formula & space group & functional & result & expt. \\
\hline
RhIn$_6$ intermetallic & P4/mmm & r2SCAN & N(E) within ~0.4 eV of E$_F$ 0.446 states/eV per atom & - \\
CuIn$_5$ intermetallic & I4/mcm & HSEsol & N(E) within ~0.4 eV of E$_F$ 0.334 states/eV per atom & - \\
cerium palladium germanide (CePd2Ge2) & #139 & r2SCAN & N(E) within ~0.4 eV of E$_F$ 1.108 states/eV per atom; spin polarization near the Fermi level 47.95 %; maximum site-projected spin moment 0.885 μB & ordered moment = 0.85 μB (for Ce, at 1.8 K, by neutron diffraction, on a polycrystal) \\
Ba$_4$Se$_2$IBr & P2/m & BEEF-vdW & N(E) within ~0.4 eV of E$_F$ 0.480 states/eV per atom & - \\